DFT results

With GGA-PBE, we obtain for PrPt2Be (space group P6222, #180) (no spin) a bulk modulus of 126 GPa.

With HSE, we obtain for LiBO2 (space group R32, #155) a calculated least direct gap of 6.62 eV. In experiments on LiBO2 (P21/c), the optical gap is 7.56 eV (vacuum-UV transmission cutoff).

With r²SCAN, we obtain for Mn2RhPt2 (space group I4/mmm) a net magnetic moment of 0.00 μB per atom.

Calculations on B1 CaS with r²SCAN yield a formation energy of -2.46 eV per atom. Experimentally, it has a formation enthalpy of -480 kJ/mol (298 K).

Calculations on double perovskite Sr2InOsO6 with r²SCAN yield a formation energy of -2.23 eV per atom.

With r2SCAN+U, we obtain for Fe9NbO16 (space group P3m1, #156) a net magnetic moment of 0.58 μB per atom.

With r²SCAN, we obtain for KNa5Nb2O8 (space group P-4) a volume of 16.8 Å³ per atom.

Calculations on Mg3MoN4 (space group Cmcm, #63) with r²SCAN yield a density of 3.50 g/cm³ and a cohesive energy of 4.70 eV/atom.

Calculations on Ba3CuBeO5 (space group P21/m) with r²SCAN yield a density of 5.21 g/cm³, an energy above competing phases of 62 meV/atom and a cohesive energy of 5.21 eV/atom.

Calculations on RaCoCrO4 (space group Cc, #9) with r²SCAN yield a density of 5.84 g/cm³ and a cohesive energy of 5.15 eV/atom.

Calculations on FeCo2Ga5 (space group P42/m, #84) with r²SCAN yield a volume of 14.9 Å³ per atom.

Calculations on Ca2CuZn (space group Amm2, #38) with r²SCAN yield a net magnetic moment of 0.00 μB per atom.

With r2SCAN+U, we obtain for Rb3Co4O8 (space group P-4) a largest atomic moment of 2.88 μB, a magnetisation of 0.04 T and a lead of parallel spins over the best other order of -363 meV per magnetic atom.

With r2SCAN+rVV10, we obtain for RbAlSe2 (space group I-4m2) a formation energy of -1.28 eV per atom.

With r²SCAN, we obtain for LiSiBO4 (space group I-4, #82) (no spin) a density of 2.77 g/cm³ and a cohesive energy of 6.17 eV/atom.

With r²SCAN, we obtain for Be2B2O5 (space group Pna21, #33) a net magnetic moment of 0.00 μB per atom.

With r²SCAN, we obtain for K2Ba(O2)2 (space group C2/m) a net magnetic moment of 0.00 μB per atom.

Calculations on Ni3InH (space group Pm-3m) with r²SCAN yield a shear modulus of 81 GPa and a Young's modulus of 211 GPa.

With r²SCAN, we obtain for FeSiN2 (space group Pna21, #33) a largest atomic moment of 3.09 μB, a magnetisation of 0.00 T and a lead of parallel spins over the best other order of -73 meV per magnetic atom.

Calculations on CuAl2PS2 (space group I-4m2, #119) with r2SCAN+rVV10 yield a formation energy of -0.87 eV per atom.

Calculations on Rb3Mn2OsH9 (space group R-3m, #166) with HSE06+D3 yield a calculated least direct gap of 2.88 eV and a density of 4.46 g/cm³.

With r²SCAN, we obtain for TlVF6 (space group R-3m, #166) a volume of 15.4 Å³ per atom.

With r2SCAN+rVV10 fit to orders, mean field, we obtain for MnS (space group P42/mnm) a mean-field Néel temperature by the fit to orders of 624 K.

Calculations on layered perovskite Sr2MoO4 (space group I4/mmm, #139) with r²SCAN yield a largest atomic moment of 0.85 μB, a magnetisation of 0.00 T, a size of the spin polarisation at Fermi level of 0.0 % and a lead of parallel spins over the best other order of -72 meV per magnetic atom.

Calculations on stishovite (SiO2) (space group P42/mnm) with r²SCAN yield a density of 4.27 g/cm³, an energy above competing phases of 143 meV/atom and a cohesive energy of 6.33 eV/atom. Measurements on it find a density of 4.29 g/cm³ (stishovite, quenched, zero pressure) and a cohesive energy of 1809.7 kJ/mol (stishovite, 298 K, enthalpy of atomisation from thermochemical data).

Calculations on vacancy-ordered double perovskite Rb2PdCl6 with r²SCAN yield an electronic permittivity by r2SCAN of 3.67.

Calculations on AlSeCl7 (space group P1, #1) with r2SCAN+rVV10 yield a density of 2.47 g/cm³, an energy above competing phases of -4 meV/atom and a cohesive energy of 2.86 eV/atom.

With r2SCANh, we obtain for HfTi2O6 (space group C2/m, #12) a formation energy of -3.46 eV per atom.

Calculations on CsRb2Au3Bi2 (space group R3m) with r2SCAN+rVV10 yield a formation energy of -0.41 eV per atom.

With r2SCAN+U, we obtain for NaNiF3 (space group Pm-3m, #221) a formation energy of -2.54 eV per atom.

With r²SCAN, we obtain for BaIBr (space group Pnma) a volume of 38.0 Å³ per atom.

With r2SCAN+rVV10, we obtain for CsNbMo2S6 (space group Amm2, #38) a density of 4.19 g/cm³, an energy above competing phases of 56 meV/atom and a cohesive energy of 5.01 eV/atom.